DFT results

## Pd₃Cu (space group No. 139), neutral Pd monovacancy (site 1 of 2), in the palladium-rich limit, using a cell of 32 atoms
LDA results
remark: doubtful: it includes the strain energy of another functional's geometry
formation energy: 1.9 eV

## CoNiSi₄ (space group No. 74), neutral Co-on-Ni antisite defect (site 1 of 2), 24-atom simulation cell, with respect to the elemental phases
r2SCAN results
remark: doubtful: it includes the strain energy of another functional's geometry
formation energy: 0.0 eV

## SnGeSi6C8 (space group Cm)
PBE results
remark: doubtful
mean electron effective mass: 0.31 electron masses

## Ta₂O₅ (tantalum pentoxide) (space group No. 65), (010) face, 19.7-Å-thick slab
PW91 results
electron affinity: 4.7 eV
lab value: Ta2O5 (phase not stated): electron affinity 3.3 eV

## ZnSiCS, (112̄0) slab, ~8 Å thick, indexed on the ordered crystal's axes, outermost S replaced by Se
HSE06@PBE results
computed smallest direct gap: 1.701 eV

## PtNiAl₂ (space group No. 4)
PBEsol results
formation energy: -0.9 eV per atom

## Mn2NiAuSb2 (space group R3m), (11-20) surface, 8.6 Å film
PET-OMat-S (machine-learned potential) results
surface energy: 0.8 J/m²

## Pb₃SeTe₂ (space group No. 164)
PET-OMat-S (machine-learned potential) results
volume: 34 Å³ per atom

## NbFeSb (space group F-43m), (110) surface, 10.4 Å film
r2SCAN results
mean distance to the nearest neighbour: 2.471 Å
distance between the film's outermost nuclei: 8.733 Å
shortest distance between two atoms: 2.362 Å

## GeBiSbSe₄ (space group No. 160), nanosheet, 1-layer
LDA results
cleavage energy: 0.4 J/m²

## Mg3SSe2 (space group P3m1), (11-20) surface, 8.3 Å film
PBE0@PBE results
computed smallest direct gap: 4.591 eV

## AuCuFe₂Bi₂ (space group No. 115)
PBE results
lattice constant a: 3.865 Å
lattice constant c: 7.568 Å
density: 11.60 g/cm³
mean distance to the nearest neighbour: 2.731 Å
shortest distance between two atoms: 2.665 Å

## Na₃Y₃Se₂S₄ (space group No. 2)
r2SCAN results
hole mass (harmonic mean over directions): 0.589 m_e
highest zone-centre vibration of the computed cell: 266.0 cm⁻¹
energy of mixing from NaYS2 and NaYSe2 in the R-3m structure: 5.139 meV/atom

## ordered Sc₀.₅Al₀.₅N (space group No. 166)
PW91 results
computed widest gap near the Fermi level: 0.808 eV
computed gap between filled and empty levels: 0.808 eV

## ordered Ga₀.₆Al₀.₄As (space group No. 8), P substituting for As (site 5 of 5), 1/15 substitution
PBEsol results
substitution energy: -0.2 eV

## MnP-type WP (space group Pnma), (001) surface, 6.2 Å film
vdW-DF-cx results
remark: doubtful: it includes the strain energy of another functional's geometry
surface energy: 2.7 J/m²

## RhPt (space group R-3m), (11-20) surface, 8.2 Å film
PBEsol results
work function: 5.2 eV

## alpha-PbO2-type germanium dioxide(100) surface, 6.6-Å-thick slab
HSE06@PBE results
computed smallest direct gap: 3.630 eV
lab value: bulk GeO2 (rutile, P42/mnm): band gap 4.68 eV

## GeSiN₂O (space group No. 4), Al substituting for Si, 1/6 substitution
PBEsol results
substitution energy: 2.0 eV

## Nb₃VS₄Se₄, nanosheet
RPBE results
remark: doubtful
work function: 5.3 eV

## Ba2LaCu2TaO8 (space group P4/mmm), neutral Ta-on-Cu antisite, 28-atom cell
PBEsol results
density of states within about 0.4 eV of the Fermi level: 0.117 states/eV per atom

## SnGeSTe (space group No. 160), neutral Te monovacancy, 28-atom simulation cell, with respect to the elemental phases
r2SCAN results
remark: doubtful: it includes the strain energy of another functional's geometry
formation energy: 1.9 eV

## Ga4AlAs5 (space group Imm2), (100) surface, 6.0 Å film
PBE results
ionization potential: 5.0 eV

## ScVSn₂ (space group No. 31)
PBEsol results
net magnetic moment: 0.3 μB per atom

## Heusler Ni2MnSn (space group Fm-3m), In substituting for Sn, 25% In
WC results
density of states within about 0.4 eV of the Fermi level: 0.663 states/eV per atom
spin polarisation near the Fermi level: -29.36 %
net spin moment of the cell: 16.02 μB
largest spin moment on one atom: 3.446 μB

## Ga₂AlP₂As (space group No. 156), Sn substituting for P (next to 1 Al and 3 Ga), 25% Sn substitution
PBEsol results
remark: doubtful
net spin moment of the cell: 0.307 μB
largest spin moment on one atom: 0.074 μB

## Bi₂RuFeO₆ (space group No. 146)
PBEsol results
remark: not the ground state
density of states within about 0.4 eV of the Fermi level: 0.679 states/eV per atom
spin polarisation near the Fermi level: -1.67 %
largest spin moment on one atom: 3.370 μB

## ordered Mg₀.₅Zn₀.₅O(112̄0) surface (space group No. 156), 6.5-Å-thick slab
HSE06@PBE results
computed smallest direct gap: 4.002 eV
lab value: Mg0.5Zn0.5O (alloy, P63mc): band gap 4.5 eV (film)

## Ca₂Cd₆SiGe (space group No. 99)
PBEsol results
remark: doubtful: the cell and its end members may not have kept one structure
energy of mixing from CaCd3Si and CaCd3Ge in the P4/nmm structure: 0.482 meV/atom

## ordered Ta₀.₅Nb₀.₅N (space group No. 25), neutral N monovacancy (next to 2 Nb and 4 Ta), 32-atom supercell
PBE results
remark: doubtful
density of states within about 0.4 eV of the Fermi level: 0.202 states/eV per atom

## NaH₄PO₅ (space group No. 11)
SevenNet-0+D3(BJ) (machine-learned potential) results
elastic Debye temperature: 441.1 K

## CuPt₃Al₁₂ (space group No. 229)
LDA results
remark: doubtful: it includes the strain energy of another functional's geometry
formation energy: -0.4 eV per atom